Benchmark for orpiment (As2S3) (P21/c)

Volume. Calculations give 28.88 Å³/atom with HSE06 hybrid DFT, 23.84 Å³/atom with OFR2, 20.66 Å³/atom with DFT-LDA, 22.14 Å³/atom with DFT (PBEsol), 23.6 Å³/atom with HSEsol, 27.69 Å³/atom with vdW-DF2, 23.96 Å³/atom with r²SCAN+D4, 21.78 Å³/atom with HSE06+D3, 25.71 Å³/atom with r2SCAN meta-GGA, 28.93 Å³/atom with BEEF-vdW, 23.61 Å³/atom with r²SCAN+rVV10, 26.93 Å³/atom with LAK, 22.86 Å³/atom with optB86b-vdW and 28.86 Å³/atom with PBE0. In the lab it is 23.14 Å³/atom (diffraction).

Formation energy. Calculations give -0.128 eV/atom with MACE-MPA-0 (a learned potential that was trained on PBE), at its own relaxed structure and not DFT's, -0.125 eV/atom with RPBE, -0.137 eV/atom with DFT (PBEsol), -0.149 eV/atom with HSE06 hybrid DFT, -0.145 eV/atom with DFT-LDA, -0.144 eV/atom with PBE+D3, -0.172 eV/atom with optB88-vdW, -0.2 eV/atom with RPA, on the r²SCAN+rVV10 structure, -0.156 eV/atom with PBE0, -0.155 eV/atom with PET-OMATPES (a learned potential that was trained on r²SCAN), at its own relaxed structure and not DFT's, -0.17 eV/atom with r2SCAN meta-GGA, -0.17 eV/atom with r²SCAN0, -0.25 eV/atom with rVV10 and -0.173 eV/atom with r²SCAN-L. In the lab it is -85.8 kJ/mol, or -0.178 eV/atom (formation enthalpy, α, orpiment, 298.15 K).

Bulk modulus. Calculations give 21 GPa with r²SCAN+rVV10 and 19 GPa with r²SCAN+D4. Measurements give 13.3 GPa (monoclinic alpha (orpiment), 300 K, high-pressure powder XRD).